Computed values

tetragonal Ta3Nb4N7 (I4/mmm) (-3% equibiaxial strain in (001)) was studied in GGA-PBE, where its mean atomic volume equals 10.5 Å3/atom.
Within LAK, Ga2Al2N2AsP (P2) (remark: doubtful) is found to have an electronic DOS in a window of about ±0.2 eV centered on the Fermi energy of 0.030 states/eV per atom.
Within PET-OMat-S (machine-learned potential), orthorhombic InAlAsP (Pmm2) is found to have a K_0 of 63 GPa.
rutile SnO2 was studied in PET-OMAD-S (machine-learned potential), where its Hill-averaged shear modulus G_H equals 46.99 GPa, its VRH Young's modulus equals 129.8 GPa, its elastic tensor component C11 equals 186.8 GPa, its elastic tensor component C12 equals 185.9 GPa, its elastic tensor component C13 equals 136.5 GPa and its elastic tensor component C33 equals 387.4 GPa. When it is measured, the shear modulus is 101.67 GPa (rutile, 298 K, Hill average from single-crystal constants, ultrasonic pulse), the Young's modulus is 263 GPa (298 K), the C11 is 261.7 GPa (cassiterite (rutile structure), 298 K), the C12 is 177.2 GPa (cassiterite (rutile structure), 298 K), the C13 is 155.5 GPa (cassiterite (rutile structure), 298 K) and the C33 is 449.6 GPa (single crystal).
Within GGA-PBEsol, cubic Au6AsPO8 (P23) (using the Ag6AsPO8 cell parameters) is found to have a calculated energy gap of 0.00 eV.
Within r²SCAN, orthorhombic WTiO4 (Cmmm) (remark: doubtful: it includes the strain energy of another functional's geometry) is found to have a formation energy from the elements of -2.62 eV/atom.
Within MACE-MPA-0+D3(BJ) (machine-learned potential), monoclinic InGa2AsSb2 (Cm) is found to have a Hill-averaged shear modulus G_H of 22.43 GPa, a VRH Young's modulus of 58.63 GPa, a Poisson's ratio (Voigt–Reuss–Hill average) of 0.307, a calculated Vickers hardness (empirical relation) of 3.387 GPa, an isotropic aggregate V_P of 3.811 km s⁻¹ and a polycrystalline shear wave velocity of 2.012 km s⁻¹.
CuAu-I ordered InGaAs2 (P-4m2) (+1.5% equibiaxial strain in (001)) was studied in GGA-PBE, where its mean atomic volume equals 27.0 Å3/atom.
Within PBE+D3(BJ), rhombohedral Sb2Te3 (R-3m) (+3% biaxial strain parallel to (0001), zero out-of-plane strain) is found to have a wavenumber of the lowest-lying optical phonon at the Brillouin zone centre (negative if imaginary) of 47.39 cm^-1.
B3AlP2Sb2 (Amm2) was studied in PET-MAD-S 1.6 (machine-learned potential), where its θ_D^el equals 518.4 K.
Within GGA-PBEsol, double perovskite LiLa2TaO6 (remark: doubtful) is found to have a hole effective mass (harmonic mean over directions) of 1.465 m0.
trigonal Mo2SSe3 (P3m1) was studied in GFN1-xTB (tight binding) (remark: doubtful: it relaxed to a cell whose proportions differ from the given one's by over 8%), where its mean atomic volume equals 19.6 Å3/atom.